DFT results

## Be2SnGeP4 [I-4], Si substituting for Ge, 1 in 4
SCAN results
calculated widest DOS gap near the Fermi level E$_{F}$: 1.183 eV
calculated energy gap between occupied and unoccupied states: 1.183 eV

## Sc2GaAl3N6 [P3m1]
HSE results
calculated widest DOS gap near the Fermi level E$_{F}$: 2.221 eV
calculated energy gap between occupied and unoccupied states: 2.221 eV

## AgAlTe$_{2}$ [I-42d]
TM results
calculated widest DOS gap near the Fermi level E$_{F}$: 1.431 eV
calculated energy gap between occupied and unoccupied states: 1.431 eV
measured: band gap 2.27 eV (chalcopyrite, direct)

## ordered Sn$_{0.125}$Ge$_{0.4375}$Si$_{0.4375}$ [Pm]
HSE results
calculated widest DOS gap near the Fermi level E$_{F}$: 0.476 eV
calculated energy gap between occupied and unoccupied states: 0.476 eV

## InGa2P3 [C2]
DD-r2SCANH results
calculated widest DOS gap near the Fermi level E$_{F}$: 2.272 eV
calculated energy gap between occupied and unoccupied states: 2.272 eV

## r-BN, $\mathrm{B_{N}}$[0] center, 64-atom cell
DD-r2SCANH results
remark: doubtful
calculated widest DOS gap near the Fermi level E$_{F}$: 3.565 eV
measured: undoped BN (3-layer polytype, R3m): optical gap 5.95 eV (8 K, micro-photoluminescence)

## Cu$_{2}$CdSnS$_{3}$Se [Cm]
HSE results
remark: doubtful
calculated widest DOS gap near the Fermi level E$_{F}$: 1.005 eV

## KICl$_{2}$ [R-3m], $\mathrm{I_{i}}$[0] center, 28-atom cell
HSE results
calculated widest DOS gap near the Fermi level E$_{F}$: 1.407 eV
calculated energy gap between occupied and unoccupied states: 1.407 eV
total magnetic moment per cell: 1 μB
max. atomic spin moment m$_{s}$: 0.521 μB

## ordered Cs$_{2}$AuAs$_{0.5}$Sb$_{0.5}$ [Amm2]
HSE results
calculated widest DOS gap near the Fermi level E$_{F}$: 1.585 eV
calculated energy gap between occupied and unoccupied states: 1.585 eV

## La4N2Se3 [C2/c]
HSE results
calculated widest DOS gap near the Fermi level E$_{F}$: 2.429 eV
calculated energy gap between occupied and unoccupied states: 2.429 eV

## ordered Sn$_{0.5}$Si$_{1.5}$GeC [C2], $\mathrm{V_{Ge}}$[0] center, 32-atom cell
HSE results
calculated widest DOS gap near the Fermi level E$_{F}$: 0.232 eV
calculated energy gap between occupied and unoccupied states: 0.232 eV

## tetragonal scheelite BiVO$_{4}$, $\mathrm{Ru_{V}}$ center, 1 in 4
DD-r2SCANH results
remark: doubtful: the moment doesn't fit the electron count, so bands are partly filled on this k-mesh
calculated widest DOS gap near the Fermi level E$_{F}$: 0.846 eV
calculated energy gap between occupied and unoccupied states: 0.000 eV
total magnetic moment per cell: 2 μB
max. atomic spin moment m$_{s}$: 1.416 μB

## TiGeO$_{4}$ [P2$_{1}$2$_{1}$2], $\mathrm{Si_{Ge}}$ center, 1 in 8
mBEEF results
calculated widest DOS gap near the Fermi level E$_{F}$: 2.600 eV
calculated energy gap between occupied and unoccupied states: 2.600 eV

## AlPSSe3 [P1], neutral Se-on-S antisite, 36-atom cell
HSE results
calculated widest DOS gap near the Fermi level E$_{F}$: 2.507 eV
calculated energy gap between occupied and unoccupied states: 2.507 eV

## alpha-P$_{3}$N$_{5}$ [C2/c], $\mathrm{Se_{N}}$ center (site 3 of 3), 1 in 30
GGA-PBEsol results
calculated widest DOS gap near the Fermi level E$_{F}$: 1.511 eV
calculated energy gap between occupied and unoccupied states: 0.279 eV
measured: P3N5 (amorphous): optical gap 5.1 eV (film, approximate value)

## LiCd$_{2}$GaS$_{4}$ [I-42m], $\mathrm{Au_{Cd}}$ center, 1 in 8
HSE results
calculated widest DOS gap near the Fermi level E$_{F}$: 2.042 eV
calculated energy gap between occupied and unoccupied states: 0.000 eV
total magnetic moment per cell: 1 μB
max. atomic spin moment m$_{s}$: 0.258 μB

## In4GaP5 [I-4], neutral In vacancy, 30-atom cell
r²SCAN results
calculated widest DOS gap near the Fermi level E$_{F}$: 0.742 eV
calculated energy gap between occupied and unoccupied states: 0.042 eV
measured: undoped Ga0.2In0.8P (alloy, F-43m): band gap 1.54 eV (single crystal, 300 K, direct, absorption)

## SrH4O2I2 [C2/m], neutral H vacancy, 27-atom cell
HSE results
calculated widest DOS gap near the Fermi level E$_{F}$: 2.556 eV
calculated energy gap between occupied and unoccupied states: 2.303 eV
total magnetic moment per cell: 1 μB
max. atomic spin moment m$_{s}$: 0.292 μB

## Na$_{2}$TlPO$_{4}$ [I-42m], $\mathrm{S_{O}}$ center, 1 in 16
HSE results
calculated widest DOS gap near the Fermi level E$_{F}$: 4.181 eV
calculated energy gap between occupied and unoccupied states: 4.181 eV

## chalcopyrite CuBSe$_{2}$
M08-SO results
calculated widest DOS gap near the Fermi level E$_{F}$: 4.555 eV
calculated energy gap between occupied and unoccupied states: 4.555 eV

## InS [Pnnm], $\mathrm{C_{S}}$ center, 12.5% C
HSE results
calculated widest DOS gap near the Fermi level E$_{F}$: 1.442 eV
calculated energy gap between occupied and unoccupied states: 0.743 eV
measured: undoped InS (β, orthorhombic, Pnnm): band gap 2.07 eV (indirect)

## K$_{3}$AlO$_{3}$ [C2/m]
HSE results
calculated widest DOS gap near the Fermi level E$_{F}$: 4.598 eV
calculated energy gap between occupied and unoccupied states: 4.598 eV

## Cs3MnI5 [I4/mcm], neutral Cs vacancy (11-fold site), 36-atom cell
HISS results
calculated widest DOS gap near the Fermi level E$_{F}$: 4.718 eV
total magnetic moment per cell: 19 μB
max. atomic spin moment m$_{s}$: 4.633 μB

## beta-Al2TiO5 [Cmcm], Mo substituting for Ti, 1 in 6
DD-r2SCANH results
remark: doubtful
calculated widest DOS gap near the Fermi level E$_{F}$: 3.671 eV

## MgMoF$_{6}$ [P-31c]
r²SCAN results
calculated widest DOS gap near the Fermi level E$_{F}$: 0.809 eV
calculated energy gap between occupied and unoccupied states: 0.506 eV

## Al$_{2}$B$_{5}$N$_{7}$ [R3m], $\mathrm{C_{N}}$ center (site 4 of 7), 3.57% C
DD-RSH-CAM results
remark: doubtful: the moment doesn't fit the electron count, so bands are partly filled on this k-mesh
calculated widest DOS gap near the Fermi level E$_{F}$: 3.494 eV
calculated energy gap between occupied and unoccupied states: 0.000 eV
total magnetic moment per cell: 0.555 μB
max. atomic spin moment m$_{s}$: 0.082 μB

## Sr$_{2}$AlGeAs [P-1], $\mathrm{Si_{Ge}}$ center, 1 in 6
r2SCAN+SOC results
calculated widest DOS gap near the Fermi level E$_{F}$: 0.366 eV
calculated energy gap between occupied and unoccupied states: 0.366 eV

## H2VSeO5 [P-1], S substituting for O (next to 1 Se and 2 V), 1 in 20
DSH results
remark: doubtful
calculated widest DOS gap near the Fermi level E$_{F}$: 5.011 eV

## ordered Cd$_{0.25}$Hg$_{0.75}$S [Pmn2$_{1}$], $\mathrm{Au_{Cd}}$ center, 1 in 4
B3PW91 results
remark: doubtful: the run may have ended in a false, metastable or unconverged electronic or spin state
calculated widest DOS gap near the Fermi level E$_{F}$: 0.275 eV
calculated energy gap between occupied and unoccupied states: 0.275 eV
total magnetic moment per cell: 3 μB
max. atomic spin moment m$_{s}$: 0.301 μB

## BaGe2 [Pnma], Bi substituting for Ge (site 1 of 3), 1 in 32
rev-vdW-DF2 results
calculated widest DOS gap near the Fermi level E$_{F}$: 0.425 eV
calculated energy gap between occupied and unoccupied states: 0.000 eV
measured: undoped BaGe2 (orthorhombic, Pnma): band gap 1.0 eV

## CsSnGaF6 [P1], neutral F vacancy (site 1 of 6), 27-atom cell
HISS results
calculated widest DOS gap near the Fermi level E$_{F}$: 2.141 eV
calculated energy gap between occupied and unoccupied states: 2.029 eV
total magnetic moment per cell: 1 μB

## LaScGeO5 [C2/c], Y substituting for La, 1 in 4
DD-r2SCANH results
calculated widest DOS gap near the Fermi level E$_{F}$: 6.830 eV
calculated energy gap between occupied and unoccupied states: 6.830 eV